Simulation summary

Hf5NbN6 in P-3m1, +1% biaxial strain in the (0001) plane, other dimensions held; DFT (PBEsol); DOS near EF (about ±0.4 eV): 0.325 states/eV per atom
MgS₆Se₂Zn₇ in P3m1, trigonal; DFT (PBEsol); theoretical minimum direct band gap: 1.528 eV
ordered Zr₀.₅Ti₀.₅N in P4/mmm, tetragonal, +1.5% uniaxial strain parallel to [001]; DFT (PBE); DOS near EF (about ±0.2 eV): 0.437 states/eV per atom; ⟨vF⟩: 7.018 10⁵ m/s; strain energy Es: 3.434 meV atom⁻¹; uniaxial stress (+ tensile, − compressive): 6.711 GPa
Re2Se3Te in P3m1; DFT (LDA); volume per atom: 19.9 Å^3/atom
CO₄Sn in P2₁, monoclinic; PBE+D3; volume per atom: 11.7 Å^3/atom
cubic strontium zirconate; DFT (PBE); Voigt–Reuss–Hill shear modulus: 89.80 GPa; VRH Young's modulus: 225.4 GPa; elastic stiffness coefficient c11: 313.2 GPa; elastic stiffness coefficient c12: 73.36 GPa; elastic stiffness coefficient c44: 73.89 GPa [experimental value: SrZrO3 (perovskite, Pnma): Young's modulus 169.5 GPa (ceramic, pressureless sintered, nanoindentation)]
Ga₂Zr₃ in P4/mbm, tetragonal, +3% shear deformation between [100] and [001]; DFT (PBEsol); theoretical band gap: 0.00 eV
NbO₆Sr₂Ti in P4/mmm, tetragonal, (001) plane strained biaxially by -3%; r²SCAN+rVV10 (remark: doubtful: the k-mesh, or the interpolation on it, may be too coarse); DOS near EF (about ±0.2 eV): 0.193 states/eV per atom
O₃SbTi in P4mm, tetragonal; rev-vdW-DF2 (remark: not the ground state); volume per atom: 13.1 Å^3/atom
aluminum antimonide (AlSb) in Cmcm, orthorhombic, -1.5% uniaxial strain parallel to [010]; DFT (PBEsol); DOS near EF (about ±0.2 eV): 0.326 states/eV per atom; strain energy Es: 0.347 meV atom⁻¹; uniaxial stress (+ tensile, − compressive): -0.358 GPa
ordered Al₀.₅In₀.₅N in Cm, monoclinic; DFT (PBE); ρ: 5.362 g/cc; average nearest-neighbor distance ⟨dNN⟩: 1.974 Å; a-axis lattice constant: 12.23 Å; lattice parameter b: 3.334 Å; unit-cell parameter c: 5.827 Å; conventional-cell β: 117.7 °
silicon carbide (SiC) in P6₃mc, hexagonal, (0001) plane strained biaxially by +0.8%; DFT (PBE); me*: 0.41 m0 [experimental value: unstrained SiC (α, P63mc): electron mass 0.6 m_e (averaged effective mass)]
boron arsenide (BAs) in P6₃/mmc, hexagonal, +3% uniaxial strain parallel to [112̄0]; GFN1-xTB (tight binding) (remark: without LO-TO splitting); highest-frequency Γ mode without LO–TO splitting: 828 cm^-1 [experimental value: unstrained BAs (zinc blende, F-43m): highest zone-centre phonon 698 cm⁻¹ (single crystal, 294 K, Raman spectroscopy)]
AsLaRh in I4₁md, tetragonal, +3% uniaxial strain parallel to [110]; PET-OMat-S (machine-learned potential); volume per atom: 22.5 Å^3/atom [experimental value: unstrained AsLaRh (I41md): volume 21.84 Å³/atom (diffraction)]
WZ indium phosphide; DFT (PBE); theoretical band gap: 0.75 eV [experimental value: InP (P63mc): band gap 1.42 eV (nanostructure, 300 K, photoluminescence)]
ordered In₀.₇₅Al₀.₂₅N in P3m1, trigonal; PET-OMAD-S (machine-learned potential); elastic stiffness coefficient c44: 47.66 GPa; Poisson's ratio νH in the Hill approximation: 0.327; hardness (Vickers, empirical estimate): 8.458 GPa; vL (polycrystal): 5.906 km s⁻¹; aggregate shear-wave velocity VS: 2.998 km s⁻¹; Debye temperature from elastic constants: 412.7 K